Computed values

When smithsonite (ZnCO₃) is calculated with DFT (PBE), the calculated band gap is 3.60 eV.
We ran hybrid DFT (HSE06) on SrTiO₃ (P6₃/mmc, #194) (uniaxial [1-100] strain of -1%) and found that its calculated smallest direct gap is 3.367 eV. Measurements on unstrained SrTiO3 (cubic perovskite) find a smallest direct gap of 3.75 eV (Γ-Γ).
We ran DFT (PBEsol) on ZnAl2O4 spinel (Fd-3m) (+3% biaxial strain in the (001) plane) and found that its mean electron effective mass is 0.32 electron masses.
We ran LAK on fluorite-type AuIn₂ and found that its volume is 25.5 Å³ per atom. In the lab, it shows a volume of 22.91 Å³/atom (diffraction).
We ran r2SCAN+D3(BJ) on CdSnO₂ (P4mm, #99) and found that its calculated band gap is 0.62 eV.
When spinel Ni₃S₄ is calculated with WC, the density of states within about 0.4 eV of the Fermi level is 0.569 states/eV per atom.
We ran DFT (PBE) on Mn₆SnGeC₂ (P4/mmm, #123) (uniaxial [001] strain of +2%) and found that its net magnetic moment is 0.68 μB per atom. As measured, unstrained MnSn0.166667Ge0.166667C0.333333 (alloy, Pm-3m) has a saturation moment per atom of 0.144 μB (1.8 K, isothermal magnetization M(H)).
We ran MACE-MPA-0 (machine-learned potential) on Cs2ClBr (P4/mmm) and found that its volume is 39.7 Å³ per atom.
When Pb₃Zn₃S₅Se (P3m1, #156) is calculated with DFT (PBEsol), the mean electron effective mass is 1.10 electron masses.
We ran DFT (PBE) on VFePt₃Ni₃ (P-4m2, #115) and found that its density is 13.69 g/cm³, its mean distance to the nearest neighbour is 2.615 Å, its lattice constant a is 3.744 Å, its lattice constant c is 7.512 Å and its mean distance from the V site to its 12 nearest neighbours is 2.680 Å.
When RbCl (Pm-3m, #221) (uniaxial [110] strain of +2.4%) is calculated with HSE06@PBE, the calculated band gap is 6.36 eV. Experimentally, unstrained RbCl (rocksalt, Fm-3m) has a band gap of 8.2 eV (80 K, direct, Γ15(3/2)-Γ1 interband threshold, optical absorption).
We ran DFT (PBEsol) on Cu₂AlGaO₄ (P-3m1, #164) (P = 3 GPa) and found that its lattice constant a is 2.890 Å, its lattice constant c is 11.34 Å, its density is 5.827 g/cm³, its mean distance to the nearest neighbour is 1.867 Å and its mean distance from the Al site to its 6 nearest neighbours is 1.919 Å.
We ran DFT (PBEsol) on PdNi6Cu2Sn3 (P-3m1) (-4.5% biaxial strain in the (0001) plane, other dimensions held) and found that its mean distance to the nearest neighbour is 2.443 Å, its shortest distance from Cu to its first shell of neighbours is 2.432 Å and its longest distance from Cu to its first shell of neighbours is 2.575 Å.
When WGeSi (Pmc2₁, #26) is calculated with DFT (PBEsol), the density is 10.64 g/cm³, the mean distance to the nearest neighbour is 2.524 Å, the lattice constant a is 3.385 Å, the lattice constant b is 8.437 Å, the lattice constant c is 6.217 Å and the mean distance from the W site to its 9 nearest neighbours is 2.625 Å.
We ran DFT (LDA) on AsTe (Fm-3m, #225) ((001) biaxial strain, ε = +1%) and found that its volume is 24.8 Å³ per atom.
When V₆PN₂ (P312, #149) is calculated with PW91, the density of states within about 0.2 eV of the Fermi level is 0.722 states/eV per atom.
We ran DFT (PBE) on orthorhombic MgSiN₂ (uniaxial [100] strain of -1%) and found that its longest distance from N to its first shell of neighbours is 1.766 Å and its mean transverse strain is 0.258 %.
When Sr₂CuO₂Br₂ (I4/mmm, #139) is calculated with PBE+D3(BJ), the density of states within about 0.2 eV of the Fermi level is 0.129 states/eV per atom.
When an atomically thin sheet of WSeTe is calculated with DFT (PBE), the calculated band gap is 1.35 eV.
We ran GW (G0W0 from PBEsol) on half-Heusler HfNiSn (F-43m) and found that its calculated band gap is 0.86 eV. As measured, it has a band gap of 0.22 eV (half-Heusler, approximate, undoped).
When HfSn₂SiO₈ (Cmm2, #35) (-2.25% uniaxial deformation along [010], cell otherwise fixed) is calculated with HSE06@PBE, the calculated smallest direct gap is 3.928 eV.
We ran DFT (PBEsol) on Hf₂GeSiO₈ (I-4, #82) (remark: doubtful) and found that its hole mass (harmonic mean over directions) is 1.430 m_e.
When Sc₂O₃ (Pna2₁, #33) is calculated with DFT (PBEsol), the calculated smallest direct gap is 4.263 eV. In experiments on Sc2O3 (Ia-3), the band gap is 6.0 eV (approximate).
We ran DFT (PBEsol) on MoGe (P213) (+2% biaxial strain in the (001) plane) and found that its density of states within about 0.2 eV of the Fermi level is 0.763 states/eV per atom, its energy relative to the unstrained cell is 14.99 meV/atom and its mean in-plane stress, positive in tension is 7.509 GPa.
When SnGeSi₃ (Cm, #8) is calculated with DFT (LDA) (remark: doubtful: the gap is so narrow that the bands may be inverted), the mean electron effective mass is 0.23 electron masses.
When 2H-AlP is calculated with DFT (r2SCAN), the bulk modulus is 90 GPa. Measurements on AlP (F-43m) find a bulk modulus of 95 GPa.
We ran HSEsol on Sn5SiGe6 (P3m1) and found that its calculated band gap is 0.00 eV.
When IrCu₂Sn (R3m, #160) (P = 2.5 GPa) is calculated with DFT (LDA), the density of states within about 0.2 eV of the Fermi level is 0.258 states/eV per atom.
When Hf₃SnO₈ (Cmmm, #65) is calculated with SCAN (remark: doubtful), the hole mass (harmonic mean over directions) is 0.858 m_e.
When GaAl₂PAs₂ (Cm, #8) is calculated with DFT (PBEsol), the volume is 22.0 Å³ per atom.
We ran WC on a sheet of GeBi2S2Te2 (+3.2% uniaxial strain in its plane, at right angles to a shortest lattice vector) (remark: doubtful) and found that its ionization potential is 5.45 eV.
When Zn₅S₃SeTe (R3m, #160) ((0001) biaxial strain, ε = -3.6%) is calculated with DFT (LDA), the volume is 19.9 Å³ per atom.